Calculated properties

## 4H-Si
GFN1-xTB (tight binding) results
arithmetic mean of the Voigt and Reuss shear moduli: 45.79 GPa
VRH-averaged elastic modulus E: 116.1 GPa
C11: 150.9 GPa
C12: 55.32 GPa
C13: 42.97 GPa
C33: 166.6 GPa
experiment: Si (Fd-3m): shear modulus 63.7 GPa (300 K, sqrt(C44(C11-C12)/2) from single-crystal constants); Si (diamond, Fd-3m): Young's modulus 160 GPa

## zinc blende SiGe
PET-OMat-S (machine-learned potential) results
arithmetic mean of the Voigt and Reuss shear moduli: 53.24 GPa
VRH-averaged elastic modulus E: 128.3 GPa
C11: 125.0 GPa
C12: 46.08 GPa
C44: 65.07 GPa

## Ga7N2P5 (space group R3m, #160)
GFN1-xTB (tight binding) results
arithmetic mean of the Voigt and Reuss shear moduli: 36.98 GPa
VRH-averaged elastic modulus E: 94.68 GPa
C11: 126.5 GPa
C12: 51.60 GPa
C13: 37.85 GPa
C33: 139.0 GPa

## Ni3GeSi2 (space group Pmm2, #25)
MACE-MPA-0 (machine-learned potential) results
arithmetic mean of the Voigt and Reuss shear moduli: 63.24 GPa
VRH-averaged elastic modulus E: 168.5 GPa
C11: 186.0 GPa
C12: 152.6 GPa
C13: 119.3 GPa
C33: 403.0 GPa

## Cu7TlO4 (space group C2/m, #12)
MACE-MPA-0 (machine-learned potential) results
arithmetic mean of the Voigt and Reuss shear moduli: 7.87 GPa
VRH-averaged elastic modulus E: 22.79 GPa
ν_VRH: 0.448
longitudinal wave speed cL in a polycrystal: 3.537 km s⁻¹
isotropic aggregate VS: 1.091 km s⁻¹
Debye temperature from elastic wave velocities: 150.3 K

## spinel Hf3N4
DFT (PBE) results
arithmetic mean of the Voigt and Reuss shear moduli: 95.11 GPa
VRH-averaged elastic modulus E: 248.6 GPa
C11: 312.6 GPa
C12: 165.1 GPa
C44: 112.8 GPa

## Ge9Sn (space group R3m)
PET-OMAD-S (machine-learned potential) results
arithmetic mean of the Voigt and Reuss shear moduli: 33.79 GPa
VRH-averaged elastic modulus E: 85.10 GPa
C11: 108.4 GPa
C12: 35.21 GPa
C13: 30.95 GPa
C33: 119.2 GPa

## Ag2ClBr (space group R-3m)
GFN1-xTB (tight binding) results
arithmetic mean of the Voigt and Reuss shear moduli: 9.05 GPa
VRH-averaged elastic modulus E: 25.80 GPa
C11: 72.95 GPa
C12: 50.76 GPa
C13: 54.23 GPa

## MgO (space group P42/mnm), on the lattice of ZnO
PET-MAD-S 1.6 (machine-learned potential) results
arithmetic mean of the Voigt and Reuss shear moduli: 41.03 GPa
VRH-averaged elastic modulus E: 110.1 GPa
C11: 135.0 GPa
C12: 96.87 GPa
C13: 97.91 GPa
C33: 217.1 GPa
experiment: unstrained MgO (periclase, Fm-3m): shear modulus 129.4 GPa; unstrained MgO (rock-salt, Fm-3m): Young's modulus 300 GPa

## Zn2STe (space group R3m, #160)
DFT (LDA) results
arithmetic mean of the Voigt and Reuss shear moduli: 29.87 GPa
VRH-averaged elastic modulus E: 77.84 GPa
C11: 111.2 GPa
C12: 43.47 GPa
C13: 39.54 GPa

## GaIn2NAs2 (space group Imm2, #44)
PET-MAD-S 1.6 (machine-learned potential) results
arithmetic mean of the Voigt and Reuss shear moduli: 35.12 GPa
VRH-averaged elastic modulus E: 91.74 GPa

## Pb2Li7 (space group Cmmm, #65)
PET-OMAD-S (machine-learned potential) results
arithmetic mean of the Voigt and Reuss shear moduli: 18.22 GPa
VRH-averaged elastic modulus E: 43.66 GPa
ν_VRH: 0.198
longitudinal wave speed cL in a polycrystal: 3.201 km s⁻¹
isotropic aggregate VS: 1.964 km s⁻¹
Debye temperature from elastic wave velocities: 245.9 K

## MoTiN2 (space group P-3m1, #164)
PET-OMat-S (machine-learned potential) results
arithmetic mean of the Voigt and Reuss shear moduli: 182.2 GPa
VRH-averaged elastic modulus E: 454.2 GPa
C11: 478.8 GPa
C12: 153.5 GPa
C13: 210.0 GPa
C33: 624.3 GPa

## NaInF4 (space group R-3m)
SevenNet-0 (machine-learned potential) results
arithmetic mean of the Voigt and Reuss shear moduli: 21.84 GPa
VRH-averaged elastic modulus E: 58.22 GPa
C11: 102.5 GPa
C12: 64.61 GPa
C13: 34.10 GPa
C33: 72.41 GPa

## SnHfO4 (space group Cmmm)
DFT (PBE) results
arithmetic mean of the Voigt and Reuss shear moduli: 94.36 GPa
VRH-averaged elastic modulus E: 243.1 GPa
ν_VRH: 0.288
longitudinal wave speed cL in a polycrystal: 6.342 km s⁻¹
isotropic aggregate VS: 3.460 km s⁻¹

## GaAs (space group Fm-3m, #225), on the lattice of InAs
PET-MAD-S 1.6 (machine-learned potential) results
arithmetic mean of the Voigt and Reuss shear moduli: 17.42 GPa
VRH-averaged elastic modulus E: 42.38 GPa
C11: 54.71 GPa
C12: 10.01 GPa
C44: 14.73 GPa
ν_VRH: 0.216
experiment: unstrained GaAs (F-43m): shear modulus 46.6 GPa, Young's modulus 119 GPa (single crystal), Poisson's ratio 0.24

## Li3In (space group Fm-3m), on the lattice of Li3Cd
MACE-MPA-0 (machine-learned potential) results
arithmetic mean of the Voigt and Reuss shear moduli: 15.84 GPa
VRH-averaged elastic modulus E: 38.82 GPa
C11: 32.97 GPa
C12: 18.86 GPa
C44: 26.98 GPa
ν_VRH: 0.225

## Zr2Hf2C3As (space group R-3m, #166)
PET-MAD-S 1.6 (machine-learned potential) results
arithmetic mean of the Voigt and Reuss shear moduli: 130.8 GPa
VRH-averaged elastic modulus E: 317.4 GPa
C11: 350.3 GPa
C12: 84.17 GPa
C13: 114.5 GPa
C33: 334.8 GPa

## B2NP (space group P3m1, #156)
DFT (LDA) results
arithmetic mean of the Voigt and Reuss shear moduli: 201.3 GPa
VRH-averaged elastic modulus E: 466.3 GPa
C11: 486.2 GPa
C12: 84.92 GPa
C13: 59.90 GPa

## Ti5ZrN4O6 (space group Cm, #8)
MACE-MPA-0+D3(BJ) (machine-learned potential) results
arithmetic mean of the Voigt and Reuss shear moduli: 71.82 GPa
VRH-averaged elastic modulus E: 187.9 GPa
ν_VRH: 0.308
longitudinal wave speed cL in a polycrystal: 7.874 km s⁻¹
isotropic aggregate VS: 4.147 km s⁻¹
Debye temperature from elastic wave velocities: 603.1 K

## Sn3Cu2Au (space group P-3m1, #164)
PET-OMat-S (machine-learned potential) results
arithmetic mean of the Voigt and Reuss shear moduli: 25.21 GPa
VRH-averaged elastic modulus E: 68.00 GPa
C11: 100.9 GPa
C12: 63.36 GPa
C13: 56.28 GPa
C33: 121.6 GPa

## NbIr2RuO8 (space group Imm2, #44)
SevenNet-l3i5 (machine-learned potential) results
arithmetic mean of the Voigt and Reuss shear moduli: 65.39 GPa
VRH-averaged elastic modulus E: 179.4 GPa
ν_VRH: 0.372
longitudinal wave speed cL in a polycrystal: 6.080 km s⁻¹
isotropic aggregate VS: 2.745 km s⁻¹
Debye temperature from elastic wave velocities: 411.1 K

## WGeSi (space group C2/m, #12)
MACE-MPA-0 (machine-learned potential) results
arithmetic mean of the Voigt and Reuss shear moduli: 162.7 GPa
VRH-averaged elastic modulus E: 396.2 GPa
ν_VRH: 0.218
longitudinal wave speed cL in a polycrystal: 6.409 km s⁻¹
isotropic aggregate VS: 3.850 km s⁻¹
Debye temperature from elastic wave velocities: 521.7 K

## Sn2CaBaO6 (space group P4/mmm, #123)
SevenNet-0 (machine-learned potential) results
arithmetic mean of the Voigt and Reuss shear moduli: 72.72 GPa
VRH-averaged elastic modulus E: 185.5 GPa
C11: 251.4 GPa
C12: 85.62 GPa
C13: 76.85 GPa
C33: 257.4 GPa